Calculated properties

compound	space group	system	theory	remark	result	lab value
ordered Si<sub>0.5</sub>Sn<sub>0.5</sub>	Cm, monoclinic	external pressure of 3 GPa	r2SCAN	-	lattice constant a 13.84 Å; lattice constant b 4.147 Å; lattice constant c 5.937 Å; density 4.733 g/cm³; mean distance to the nearest neighbour 2.458 Å	-
Ta<sub>2</sub>ZrSi<sub>2</sub>C<sub>5</sub>	P3m1, trigonal	using the Ta<sub>2</sub>TiSi<sub>2</sub>C<sub>5</sub> cell parameters	HSE06	-	density of states within about 0.2 eV of the Fermi level 0.199 states/eV per atom	-
Si<sub>3</sub>C	P-3m1, trigonal	under uniaxial strain of +3% in the [11-20] direction	GFN1-xTB (tight binding)	-	density of states within about 0.2 eV of the Fermi level 0.127 states/eV per atom; energy relative to the unstrained cell 6.575 meV/atom; uniaxial stress, positive in tension 4.322 GPa	-
SrMgCu<sub>2</sub>Zn<sub>2</sub>	P-3m1, trigonal	-	PET-OMat-S (machine-learned potential)	without LO-TO splitting	highest zone-center phonon frequency 238 cm⁻¹	-
Cs2Pd2PtSe4	Fmmm	-	r2SCAN+D3(BJ)	-	volume 28.4 Å³ per atom	-
RuPt<sub>2</sub>NiAl<sub>4</sub>	Cmmm, orthorhombic	-	HSE06	-	calculated band gap 0.00 eV	-
BaC<sub>2</sub>	C2/c, monoclinic	using the SrC<sub>2</sub> cell parameters	r2SCAN	-	calculated band gap 1.58 eV	-
PdPt<sub>5</sub>Cu<sub>2</sub>	I4/mmm, tetragonal	-	HSE06	-	volume 14.3 Å³ per atom	-
15R-ZnS	-	under biaxial strain of -0.8% in the (0001) plane	AM05+U	-	energy relative to the unstrained cell 1.261 meV/atom; mean in-plane stress, positive in tension -1.289 GPa	-
HgB<sub>2</sub>C<sub>8</sub>N<sub>8</sub>	P-3m1, trigonal	under biaxial strain of +3% in the (0001) plane	PET-MAD-S 1.6+D3(BJ) (machine-learned potential)	without LO-TO splitting	highest zone-center phonon frequency 2201 cm⁻¹	-
Fe<sub>6</sub>MnPdB<sub>4</sub>	Amm2, orthorhombic	-	LDA	doubtful: it includes the strain energy of another functional's geometry	energy of mixing from Fe3MnB2 and Fe3PdB2 in the Fmm2 structure -2.097 meV/atom	-
L12 Pd<sub>3</sub>Sn	-	under biaxial strain of +3.6% in the (001) plane	vdW-DF2	-	volume 18.8 Å³ per atom	unstrained Pd3Sn (Pm-3m): volume = 15.61 Å³/atom (diffraction)
ZrAgSn	P6<sub>3</sub>mc, hexagonal	-	HSE06	-	formation energy -0.33 eV per atom	-
Pt<sub>2</sub>IrZn	Cmmm, orthorhombic	-	r2SCAN	-	formation energy -0.27 eV per atom	-
Ir3Pt	P4/mmm	-	vdW-DF-C09	-	volume 14.4 Å³ per atom	-
ordered NbW<sub>0.5</sub>Mo<sub>0.5</sub>	P4/mmm, tetragonal	-	HSE06	doubtful: it includes the strain energy of another functional's geometry	formation energy -0.08 eV per atom	-
Ca<sub>6</sub>SeS<sub>5</sub>	P-62m, hexagonal	-	PBEsol	-	hole mass (harmonic mean over directions) 0.460 m_e; shear modulus (Hill average) 37.51 GPa; Young's modulus (Hill average) 92.78 GPa; elastic constant C11 103.5 GPa; elastic constant C12 39.69 GPa	-
MgO	P4<sub>2</sub>/mnm, tetragonal	under uniaxial strain of -0.5% in the [110] direction	LDA (VWN)	-	calculated smallest direct gap 3.443 eV	unstrained MgO (rock salt, Fm-3m): band gap = 7.7 eV
LaCo<sub>2</sub>Sb<sub>2</sub>	Fmmm, orthorhombic	-	r2SCAN+rVV10	-	volume 20.3 Å³ per atom	-
ordered Ga<sub>0.5</sub>Al<sub>0.5</sub>Sb	Pmn2<sub>1</sub>, orthorhombic	-	PBEsol+D3(BJ)	-	calculated smallest direct gap 0.468 eV	-
Pd<sub>2</sub>InF<sub>8</sub>	C2/m, monoclinic	under uniaxial strain of -0.5% in the [010] direction	HSE06	-	density of states within about 0.4 eV of the Fermi level 0.114 states/eV per atom; energy relative to the unstrained cell 0.141 meV/atom; uniaxial stress, positive in tension -0.619 GPa	-
ordered Cs<sub>0.2</sub>K<sub>0.8</sub>H	C2/m, monoclinic	under biaxial strain of -1.5% in the (001) plane	HSE06	-	calculated band gap 3.88 eV	-
MgGa<sub>2</sub>SiN<sub>4</sub>	I-42m, tetragonal	external pressure of 9 GPa	PBEsol	-	static dielectric constant 9.0	-
wurtzite BP	P63mc	-	r2SCAN	-	lowest optical phonon at the zone centre (negative if imaginary) 224.8 cm⁻¹	-